Calculated properties

Task: estimate the hybrid DFT (HSE06) result for AsSeI (space group P21/c).
Answer: calculated direct band gap 2.12 eV

Task: estimate the r²SCAN+rVV10 result for Tl2MgCl4 (space group I4/mmm, no. 139).
Answer: calculated direct band gap 4.31 eV

Experiment gives BeO (wurtzite, P63mc) a band gap of 10.6 eV.
Task: estimate the hybrid DFT (HSE06) result for BeO (beryllium oxide) (space group Pbam, no. 55).
Answer: calculated direct band gap 9.35 eV

Q: What does hybrid DFT (HSE06) give for Sr2Pb2Al2O7 (space group P-3m1, no. 164)?
A: The calculated direct band gap is 4.24 eV, the theoretical density is 6.12 g/cm³ and the energy relative to competing phases is 40 meV/atom.